DFT (r2SCAN) run on tetragonal IrPdGe (P4/nmm, #129), Bi_Ge, 1 of 8 replaced finished: lattice parameter a = 3.921 Å, c = 6.339 Å, average distance from the dopant site to its 5 nearest neighbors = 2.675 Å, relative change in volume per atom = 2.916 %
HSE06@PBE run on tetragonal SnSi₂Ge₃ (I-4m2, #119), (100) facet, H-capped slab of thickness 8.1 Å finished: calculated minimum direct band gap = 1.490 eV
DFT-PBEsol run on trigonal Ba₃TiFe₂O₉ (P-3m1, #164), V_O⁰ (site 2 of 3), 30-atom supercell finished: mean outward relaxation of the nearest neighbours around the defect = 0.199 Å, largest displacement magnitude among host-lattice atoms = 0.224 Å
DFT-PBEsol run on TaSiC2 (R3m), neutral H interstitial, 28-atom cell, from the pure elements finished: energy of formation = 0.09 eV
rev-vdW-DF2 run on rhombohedral CoSnCl₆ (R3, #146), 2D form, 1-layer finished: work function φ = 6.52 eV
DFT-PBE run on PbGe3SeSTe2 (Pm) finished: lattice parameter a = 6.126 Å, lattice parameter b = 4.159 Å, c = 8.619 Å
MACE-MPA-0 (machine-learned potential) run on rhombohedral CaPbZrHfO₆ (R3m, #160) (remark: doubtful: the cell and its end members may not have kept one structure) finished: ΔE_mix vs. R3m Pb₂ZrHfO₆ and R3m Ca₂ZrHfO₆ = 4.767 meV per atom
DFT-PBE run on trigonal WMo₂ (P-3m1, #164), (11-20) facet, film 4.5 angstroms in thickness finished: γ_surf = 2.84 J/m2
DFT-PBEsol run on TiSi6C7 (R3m), B substituting for C (site 3 of 7), 4.76% B finished: total spin magnetic moment of the cell = 1 μB, maximum local spin moment = 0.275 μB
DFT (r2SCAN) run on Ta3MoCo2 (Fmm2), (110) surface, 8.5 Å film finished: work function φ = 4.38 eV
hybrid DFT (HSE06) run on trigonal Ge₄S₇Se (P3m1, #156), P_S (site 2 of 7), doped with 3.57% phosphorus (remark: doubtful) finished: total spin magnetic moment of the cell = 0.500 μB, maximum local spin moment = 0.207 μB
AM05 run on orthorhombic AgCuAl (Imm2, #44), Al_Cu⁰, 27-atom supercell, referenced to the pure elements (remark: doubtful: it includes the strain energy of another functional's geometry) finished: energy of formation = 0.40 eV
DFT-PBE run on monoclinic Be₂Zn₃Se₂Te₃ (Cm, #8) finished: me* = 0.13 mₑ
DFT-PBE run on KLaPdO3 (C2/m), (100) surface, 13.0 Å film finished: γ_surf = 0.50 J/m2
DFT (LDA) run on monoclinic Sn₂S₃Se (Cm, #8), 2D form, thickness of 2 layers (remark: doubtful) finished: me* = 0.35 mₑ
PBE+D3(BJ) run on trigonal TiSnS₄ (P-3m1, #164) finished: lattice parameter a = 3.530 Å, c = 11.33 Å
PBE+D3(BJ) run on hexagonal gallium monoselenide (GaSe) (P-6m2, #187), 2D form, thickness of 3 layers finished: ionization potential = 5.31 eV; vs expt.: GaSe (P-6m2): ionisation energy 5.4 eV (ultraviolet photoemission in ultrahigh vacuum)
PBE+D3(BJ) run on monoclinic SnPtSe₄ (C2/m, #12), 2D form, thickness of 2 layers finished: cleavage energy Ecl = 0.43 J/m2
r²SCAN+rVV10 run on monoclinic RuNiSi₂ (P2₁, #4), Si_Ni⁰, 32-atom supercell finished: calculated energy of the lowest unoccupied state relative to the highest occupied state = 0.000 eV
DFT-PBEsol run on PtIn2 (Fm-3m), (110) surface, 11.3 Å film finished: average DOS within approximately ±0.2 eV of the Fermi level = 0.461 states/eV per atom
rev-vdW-DF2 run on C (Fmmm), sheet, 2 layers finished: cleavage energy Ecl = 0.38 J/m2
DFT-PBE run on Ba8HfZrO12 (R-3) (remark: doubtful: it includes the strain energy of another functional's geometry) finished: formation energy per atom = -2.83 eV atom⁻¹
LAK run on tetragonal molybdenum(IV) oxide, V_Mo⁰, supercell of 24 atoms, under oxygen-rich conditions (remark: doubtful: it includes the strain energy of another functional's geometry) finished: energy of formation = -3.25 eV
DFT-PBE run on TiPtSi (F-43m), (110) surface, 10.4 Å film finished: calculated E_gap = 0.16 eV
RPBE run on hexagonal WRu (P-6m2, #187), V_Ru⁰, supercell of 36 atoms, under ruthenium-rich conditions (remark: doubtful: it includes the strain energy of another functional's geometry) finished: energy of formation = 2.60 eV
DFT-PBE run on monoclinic In₂Ga₃AlP₆ (C2, #5) finished: mean interatomic distance between phosphorus and its 4 nearest neighbouring atoms = 2.450 Å
PBEsol+D3(BJ) run on orthorhombic AgAuTe (Cmcm, #63), (100) facet, film 8.8 angstroms in thickness finished: ionization potential = 4.79 eV
DFT-PBE run on elemental silicon-III, Siᵢ⁰, 32-atom supercell finished: largest displacement magnitude among host-lattice atoms = 0.759 Å
optB88-vdW run on In3Se2S (Cm), sheet, 1 layer (remark: doubtful: it includes the strain energy of another functional's geometry) finished: formation energy per atom = -0.51 eV atom⁻¹
DFT-PBE run on orthorhombic silver(I) sulfide (Ag₂S) (Cmcm, #63), (100) facet, film 7.0 angstroms in thickness finished: ionization potential = 5.03 eV
DFT-PBE run on trigonal AlB₅P₅N (P31m, #157) finished: formation energy per atom = -0.30 eV atom⁻¹
rVV10 run on monoclinic Sn₂GeSiO₈ (P2/m, #10) (remark: doubtful: it includes the strain energy of another functional's geometry) finished: ΔE_mix vs. P2/m Ge₃SiO₈ and P2/m Sn₃SiO₈ = 21.05 meV per atom